Calculated properties

Compound, Symmetry, System, experimental value, Method, Result
aluminum arsenide (AlAs), -, -, "thermal conductivity = 84 W/(m K) (bulk, approximate value)", GGA-PBEsol, mean lattice thermal conductivity at 300 K 72.55 W/(m K); mean lattice thermal conductivity at 300 K with a single isotope of each element 72.55 W/(m K)
NaLi2As, "Fm-3m, No. 225", -, -, LDA, lowest optical phonon at the zone centre (negative if imaginary) 159.6 cm⁻¹
GaAlSb2, "C222, No. 21", -, -, PBE+rVV10L, formation energy 0.03 eV/atom
beta-PdCu, -, +2% uniaxial strain along [110], unstrained PdCu (Pm-3m): volume = 13.34 Å³/atom (diffraction), r²SCAN, volume 13.3 Å³/atom
B3 zinc oxide, -, +2.4% uniaxial strain along [110], "unstrained ZnO (zinc blende, F-43m): band gap = 3.27 eV", r²SCAN, calculated smallest direct gap 1.071 eV
InAl2P2As, "I-4m2, No. 119", -, -, PET-OMAD-S (machine-learned potential), elastic constant C44 44.96 GPa; Poisson's ratio (Hill average) 0.292; Vickers hardness (empirical estimate) 5.198 GPa; longitudinal speed of sound in a polycrystal 5.623 km/s; transverse speed of sound in a polycrystal 3.046 km/s; elastic Debye temperature 356.9 K
cubic lithium bismuthide, -, -, band gap = 0.7 eV (thermal gap), LDA, calculated band gap 0.45 eV
alpha-Zr, P63/mmc, at 1.5 GPa, "Zr (P63/mmc) at ambient pressure: Young's modulus = 96.5 GPa (298 K); Zr (hcp, P63/mmc) at ambient pressure: shear modulus = 35 GPa, C11 = 143 GPa (single crystal); Zr (hexagonal, P63/mmc) at ambient pressure: C12 = 72.5 GPa (single crystal, 298 K)", GGA-PBEsol, density of states within about 0.2 eV of the Fermi level 1.016 states/eV per atom; mean Fermi velocity 3.388 10⁵ m/s; shear modulus (Hill average) 30.97 GPa; Young's modulus (Hill average) 84.49 GPa; elastic constant C11 148.2 GPa; elastic constant C12 75.18 GPa
Pt2Ga3, "P-3m1, No. 164", on the lattice of Pt2Al3, -, GGA-PBEsol, density of states within about 0.2 eV of the Fermi level 0.228 states/eV per atom
ScYGaN3, "P3m1, No. 156", -, -, PET-MAD-S 1.6 (machine-learned potential), shear modulus (Hill average) 83.84 GPa; Young's modulus (Hill average) 218.8 GPa; elastic constant C11 345.3 GPa; elastic constant C12 135.1 GPa; elastic constant C13 87.06 GPa; elastic constant C33 376.1 GPa
indium phosphide (InP), -, at 4 GPa, "InP (zincblende, F-43m) at ambient pressure: electron mass = 0.08 m_e (298 K)", GGA-PBE, mean electron effective mass 0.07 m_e
antifluorite potassium sulphide, -, +2% uniaxial strain along [111], -, HSE06@PBE, calculated band gap 3.32 eV